Computed values

We ran r²SCAN on monoclinic GeLa2Pt6 [C2/m] and found that its calculated Eg is 0.00 eV.

When monoclinic ClCuF10 [P2_1/c] is calculated with r2SCAN+rVV10, the B/G ratio is 1.81, the longitudinal acoustic velocity is 2.99 km s⁻¹, the transverse sound velocity is 1.68 km s⁻¹, the average sound speed v_avg is 1.87 km s⁻¹, the characteristic Debye temperature Θ is 239 K and the amorphous limit of the lattice thermal conductivity is 0.65 W/(m·K).

When Ca2Ag4Ga3Al [P-4m2] is calculated with r²SCAN, the minimum Ag–Ga interatomic distance is 2.55 Å, the minimum Ag–Al interatomic distance is 2.63 Å and the minimum Ca–Ga interatomic distance is 3.26 Å.

We ran r2SCAN+U on rhombohedral CdF6Ni [R-3] and found that its effective mass of holes in the a–b plane is 4.0 m₀ and its hole effective mass along [001] is 4.9 m₀.

When Heusler AlCo2Ti is calculated with r²SCAN, the formation energy per atom is -0.60 eV/atom. Experimentally, AlCo2Ti (Fm-3m) has a formation enthalpy of -220 kJ/mol (powder, 298 K, high-temperature direct synthesis calorimetry).

When orthorhombic Nb3Ti2Zn3 [Pmmm] is calculated with r²SCAN, the minimum Nb–Zn interatomic distance is 2.76 Å and the minimum Ti–Zn interatomic distance is 2.78 Å.

When tetragonal Ca12Rh5 [I4/m] is calculated with r²SCAN, the real permittivity ε′ at 633 nm is -3.3 and the imaginary part of the dielectric function at 633 nm is 13.

When the 99Ru Mössbauer spectrum of Ru2TaSn [I4/mmm] is calculated with r²SCAN, the δ(Ru) relative to metallic Ru is -0.48 mm/s, the electric quadrupole interaction parameter eQV_zz for ruthenium is -0.02 mm/s, the main component Vzz of the EFG tensor at Ru is -0.32 ×10²¹ V/m² and the quadrupole asymmetry parameter for ruthenium is 0.00.